Computed values

Experiment gives CuGaO2 (R-3m) a density of 6.034 g/cm³ (X-ray). PBE gives CuGaO2 (#156) a cell length a of 3.245 Å, a c-axis length of 5.507 Å, a density of 5.463 g/cc and a mean nearest-neighbour distance of 1.925 Å.

PBEsol gives Hf3Ta3BC5 (#8) (-1.6% isotropic strain within the (001) plane) a cell length a of 13.76 Å, a unit-cell edge length b of 3.154 Å, a c-axis length of 6.483 Å, a density of 13.91 g/cc, a mean nearest-neighbour distance of 2.218 Å and a minimum distance from C to its nearest neighbors of 2.201 Å.

r2SCAN gives LaTiNO2 (#51) (pressurized to 5 GPa) a cell length a of 5.574 Å, a unit-cell edge length b of 3.831 Å, a c-axis length of 5.626 Å, a density of 6.435 g/cc, a mean nearest-neighbour distance of 2.071 Å and a minimum distance from O to its nearest neighbors of 1.935 Å.

In the lab, unstrained FeCl3 (R-3) shows a = 6.05 Å. In the lab, unstrained FeCl3 (molysite, R-3) shows a density of 2.904 g/cm³. rVV10 predicts that molysite (FeCl3) (#148) (+3% uniaxial deformation along [11-20]) (remark: not the ground state) has a cell length a of 6.111 Å, a c-axis length of 17.14 Å, a density of 2.859 g/cc, a mean nearest-neighbour distance of 2.400 Å, a minimum distance from Cl to its nearest neighbors of 2.392 Å and a longest Cl bond length in the first coordination shell of 2.448 Å.

PBEsol predicts that ordered Si0.5Sn0.5 (#160) has a cell length a of 4.238 Å, a c-axis length of 72.71 Å, a density of 4.526 g/cc, a mean nearest-neighbour distance of 2.594 Å, a minimum distance from Sn to its nearest neighbors of 2.593 Å and a longest Sn bond length in the first coordination shell of 2.611 Å.

PBEsol predicts that HfSi3CGe3 (#25) (-1% isotropic strain within the (100) plane) has a cell length a of 3.897 Å, a unit-cell edge length b of 7.102 Å, a c-axis length of 5.505 Å, a density of 5.369 g/cc, a mean nearest-neighbour distance of 2.170 Å and a minimum distance from Hf to its nearest neighbors of 2.171 Å.

PBEsol gives Ag3In3SnSb (Pmm2) a cell length a of 4.382 Å, a unit-cell edge length b of 5.970 Å, a c-axis length of 7.036 Å, a density of 8.196 g/cc and a mean nearest-neighbour distance of 2.894 Å.

As measured, SrSi (Cmcm) has a = 4.83, b = 11.33, c = 4.04 Å (diffraction, on the paper's own axes) and a density of 3.49 g/cm³ (X-ray). PBE gives CrB-type SrSi a cell length a of 4.820 Å, a unit-cell edge length b of 11.39 Å, a c-axis length of 4.048 Å, a density of 3.460 g/cc and a mean nearest-neighbour distance of 2.877 Å.

PBE predicts that TiCoCu2 (#47) has a cell length a of 2.593 Å, a unit-cell edge length b of 3.942 Å, a c-axis length of 4.896 Å, a density of 7.763 g/cc and a mean nearest-neighbour distance of 2.402 Å.

Measurements on PtSe2 (P-3m1) find a = 3.73, c = 5.07 Å (CdI2 type, X-ray diffraction) and a density of 9.53 g/cm³. PBE+D3(BJ) gives 1T-PtSe2 (#164) a cell length a of 3.771 Å, a c-axis length of 4.806 Å, a density of 9.902 g/cc, a mean nearest-neighbour distance of 2.527 Å, a minimum distance from Pt to its nearest neighbors of 2.527 Å and a longest Pt bond length in the first coordination shell of 2.527 Å.

rVV10 gives AlBN2 (#12) a cell length a of 13.82 Å, a unit-cell edge length b of 2.770 Å, a c-axis length of 5.014 Å, a density of 2.377 g/cc, a mean nearest-neighbour distance of 1.541 Å and a β angle of the conventional unit cell of 106.6 °.

PBEsol predicts that BeHgZn2Te4 (#5) (+0.8% isotropic strain within the (001) plane) has a cell length a of 8.617 Å, a unit-cell edge length b of 24.63 Å, a c-axis length of 6.049 Å, a density of 6.265 g/cc, a mean nearest-neighbour distance of 2.599 Å and a minimum distance from Hg to its nearest neighbors of 2.782 Å.